Simulation summary

Compound  Space group  Case  Method  Remark  Result  experimental value
GeSb2Se2Te2  R3m  neutral vacant Te site (Va(Te)) (next to 3 Sb), calculated in a cell of 28 atoms  DFT (r2SCAN)  -  calculated widest gap near the Fermi level 0.228 eV; calculated gap between filled and empty levels 0.228 eV  -
YScSi2O7  C2  N replacing O (N(O)) (site 4 of 4), N doping level: 4.76%  DFT-PBE  -  calculated widest gap near the Fermi level 2.661 eV; calculated gap between filled and empty levels 1.478 eV  -
BiSb3O4Br4  -  Pb replacing Sb (Pb(Sb)) (site 2 of 2) in a sheet, site fraction 1/6  DFT (LDA)  -  calculated widest gap near the Fermi level 1.630 eV; calculated gap between filled and empty levels 0.000 eV  -
ordered SnSe1.75S0.25  P3m1  -  HSE06+D3(BJ)-ATM  -  calculated widest gap near the Fermi level 1.445 eV; calculated gap between filled and empty levels 1.445 eV  -
ordered Ge0.5Si2.5N4  Pm  O replacing N (O(N)) (site 8 of 8), site fraction 1/16  DFT (r2SCAN)  -  calculated widest gap near the Fermi level 3.949 eV; calculated gap between filled and empty levels 0.000 eV  -
ordered In0.5Ga0.25Al0.25As  R3m  -  rSCAN  -  calculated widest gap near the Fermi level 0.326 eV; calculated gap between filled and empty levels 0.326 eV  -
ordered In0.125Ga0.75Al0.125N  Cm  neutral Al-on-Ga antisite (Al(Ga)) (site 6 of 6), calculated in a cell of 32 atoms  DFT (LDA)  -  calculated widest gap near the Fermi level 1.419 eV; calculated gap between filled and empty levels 1.419 eV  -
ordered CdSe0.5Te0.5  R3m  neutral Se-on-Te antisite (Se(Te)), calculated in a cell of 28 atoms  PBE0@PBE  -  calculated widest gap near the Fermi level 1.637 eV; calculated gap between filled and empty levels 1.637 eV  -
ordered In0.75Ga0.25As  P-43m  -  r²SCAN0  -  calculated widest gap near the Fermi level 0.719 eV; calculated gap between filled and empty levels 0.719 eV  In0.75Ga0.25As (alloy, F-43m): band gap = 0.57 eV (13 K, photoluminescence)
4H-SiC  -  neutral C-on-Si antisite (C(Si)) (site 2 of 2), calculated in a cell of 32 atoms  PBE0  -  calculated widest gap near the Fermi level 3.154 eV; calculated gap between filled and empty levels 3.154 eV  undoped SiC (4H polytype, P63mc): band gap = 3.26 eV
ordered AlP0.5As0.5  P3m1  -  PBE+D3  -  calculated widest gap near the Fermi level 1.704 eV; calculated gap between filled and empty levels 1.704 eV  -
In2AlP3  P3m1  neutral vacant In site (Va(In)) (site 1 of 2), calculated in a cell of 24 atoms  DFT-PBEsol  -  calculated widest gap near the Fermi level 0.928 eV; calculated gap between filled and empty levels 0.000 eV  -
pseudocubic CdIn2Se4  -  Ag replacing Cd (Ag(Cd)), site fraction 1/4  DFT-PBEsol  -  calculated widest gap near the Fermi level 0.673 eV; calculated gap between filled and empty levels 0.000 eV  undoped CdIn2Se4 (α, P-42m): band gap = 1.48 eV (indirect, optical absorption)
Na2Li2TeSe  R3m  Zn substituting for Na (next to 6 Li, 1 Se and 3 Te), 12.5% Zn  PBE0  -  calculated widest gap near the Fermi level 2.277 eV; calculated gap between filled and empty levels 0.000 eV  -
GaAl5PAs5  Pm  neutral F in an interstitial position (F(i)), calculated in a cell of 24 atoms  RPBE  -  calculated widest gap near the Fermi level 1.514 eV; calculated gap between filled and empty levels 0.000 eV  -
LiInAsCl  R3m  -  HSE06@PBE  -  calculated widest gap near the Fermi level 1.565 eV; calculated gap between filled and empty levels 1.565 eV  -
WO3  P4/nmm  neutral vacant W site (Va(W)), calculated in a cell of 32 atoms  DFT-PBE  doubtful  calculated widest gap near the Fermi level 0.611 eV  undoped WO3 (P21/c): band gap = 2.62 eV
ordered Ta0.75Nb0.25NO  Cm  C replacing N (C(N)) (next to 1 Nb and 1 Ta), C doping level: 12.5%  HSE06@PBE  -  calculated widest gap near the Fermi level 1.770 eV; calculated gap between filled and empty levels 0.629 eV; net spin moment of the cell 1 μB; largest spin moment on one atom 0.167 μB  -
rock-salt SrSe  Fm-3m  S substituting for Se, 1 in 16  PBE0@PBE  -  calculated widest gap near the Fermi level 3.879 eV; calculated gap between filled and empty levels 3.879 eV  undoped SrSe (NaCl type, Fm-3m): optical gap = 3.73 eV (300 K, absorption edge)
ordered In0.5Ga0.5S0.5Se0.5  P3m1  neutral vacant Se site (Va(Se)) (next to 3 Ga), calculated in a cell of 32 atoms  r²SCAN+D3(BJ)-ATM  -  calculated widest gap near the Fermi level 0.312 eV; calculated gap between filled and empty levels 0.312 eV  -
MoSSe  P-6m2  Bi replacing Mo (Bi(Mo)) (next to 6 S), site fraction 1/8  PBE+D3(BJ)  -  calculated widest gap near the Fermi level 0.341 eV; calculated gap between filled and empty levels 0.000 eV  MoSSe (P3m1): optical gap = 1.68 eV (film, 1 layer, photoluminescence)
ordered MgPbS0.5Se1.5  P1  -  DFT (LDA)  -  calculated widest gap near the Fermi level 0.729 eV; calculated gap between filled and empty levels 0.729 eV  -
InGa3Se3S  P3m1  neutral Se vacancy (site 1 of 3), 32-atom cell  PBE0  -  calculated widest gap near the Fermi level 1.726 eV; calculated gap between filled and empty levels 1.726 eV  -
BiSeI  Pnma  neutral interstitial Se (Se(i)), calculated in a cell of 24 atoms  HSE06@PBE  -  calculated widest gap near the Fermi level 1.549 eV; calculated gap between filled and empty levels 1.549 eV  undoped BiSeI (Pnma): band gap = 1.31 eV (single crystal, optical measurement)
γ-Ge3N4  Fd-3m  In substituting for Ge (4-fold site), 16.7% In  DFT-PBEsol  -  calculated widest gap near the Fermi level 1.317 eV; calculated gap between filled and empty levels 0.000 eV  -
O1-NiO2  P-3m1  at a (0001) biaxial strain of -0.5%  hybrid DFT (HSE06)  -  calculated widest gap near the Fermi level 2.268 eV; calculated gap between filled and empty levels 2.268 eV  -
ordered In0.5Ga1.5O3  Cm  neutral vacant O site (Va(O)) (site 5 of 6), calculated in a cell of 30 atoms  HSE06@PBE  -  calculated widest gap near the Fermi level 2.199 eV; calculated gap between filled and empty levels 2.199 eV  In0.5Ga1.5O3 (alloy): band gap = 4.55 eV (PLD film)
GaAlO3  R32  neutral vacant O site (Va(O)) (site 2 of 2), calculated in a cell of 40 atoms  HSE06@PBE  -  calculated widest gap near the Fermi level 3.633 eV; calculated gap between filled and empty levels 3.633 eV  GaAlO3 (alloy, R-3c): band gap = 6.45 eV (film, XPS energy-loss onset)
ordered Ga0.75Al0.25P0.5As0.5  R3m  neutral As-on-P antisite (As(P)) (site 2 of 2), calculated in a cell of 32 atoms  PBEsol+D3(BJ)  -  calculated widest gap near the Fermi level 1.194 eV; calculated gap between filled and empty levels 1.194 eV  -
ordered Al0.75Ga0.25Sb0.5As0.5  Fmm2  -  DFT-PBEsol  -  calculated widest gap near the Fermi level 0.439 eV; calculated gap between filled and empty levels 0.439 eV  -
ordered HfSn0.25Ge0.25Si0.5O4  P-4m2  neutral interstitial O (O(i)), calculated in a cell of 24 atoms  DFT (r2SCAN)  -  calculated widest gap near the Fermi level 3.305 eV; calculated gap between filled and empty levels 3.305 eV  -
ordered ZnIn0.5Al1.5O4  P1  neutral vacant Al site (Va(Al)) (site 1 of 3), calculated in a cell of 28 atoms  DFT (r2SCAN)  -  calculated widest gap near the Fermi level 2.148 eV; calculated gap between filled and empty levels 0.000 eV  -